{"formula": "tetragonal Dy1 Ge1 Ti1", "sg": "P4/nmm", "expt.": "volume 20.63 Å³/atom (diffraction)", "xc": "PBE", "mean atomic volume [Å3/atom]": 21.1}
{"formula": "LaAuSn", "sg": "F-43m", "xc": "r²SCAN", "mean atomic volume [Å3/atom]": 28.2}